We ran HSE06 on Ag$_2$Te (P2$_1$2$_1$2$_1$, no. 19) and found that its calculated band gap with spin-orbit coupling is 0.00 eV. As measured, Ag2Te (P21/c) has a band gap of 0.06 eV.